| formula | symmetry | theory | result | lab value |
|---|---|---|---|---|
| ISe2Tl5 | I4/mcm, no. 140 | r²SCAN+rVV10 | net magnetization 0.0 μB/atom | - |
| Cs2F6Pd | Fm-3m, no. 225 | DFT-PBE | volume per atom 22 Å³/atom | volume = 20.25 Å³/atom (diffraction) |
| Eu3O2(OH)2 | R-3m | DFT-PBE | crystallographic density D_x 6.77 g/cc; energy relative to the most stable decomposition products 17 meV per atom; atomisation energy per atom 4.75 eV atom⁻¹; density of states at the Fermi energy 0.38 per eV per atom | - |
| CaFe3O12Ti4 | Im-3, no. 204 | r²SCAN+U | calculated energy band gap 1.6 eV | - |